Calculated properties

* Cd3MnBa2As4 [P2_1/m]: r²SCAN+rVV10 E_f -0.83 eV/atom
* TiNI [P42/nmc]: r²SCAN+D4 E_f -1.35 eV/atom
* B2 PdLi: r²SCAN E_f -0.40 eV/atom
* CrInS3 [R3c]: r²SCAN E_f -0.85 eV/atom
* ε-GaSe: HSE E_f -0.70 eV/atom [measured: formation enthalpy = -159 kJ/mol (298 K)]
* Nb5TaTe4 [Cmmm]: r²SCAN+rVV10 E_f -0.41 eV/atom
* SmCo2Si2 [I4/mmm]: r²SCAN E_f -0.72 eV/atom
* YbCaF4 [P4/nmm]: r²SCAN E_f -4.13 eV/atom
* Pb2TlTe2Br [I4/mmm]: r²SCAN+rVV10 E_f -0.61 eV/atom
* PbPr2N [P6_3/mmc]: r²SCAN E_f -1.09 eV/atom
* TiMn [Pm-3m]: r²SCAN E_f -0.12 eV/atom
* YCu2 [Imma]: r²SCAN E_f -0.24 eV/atom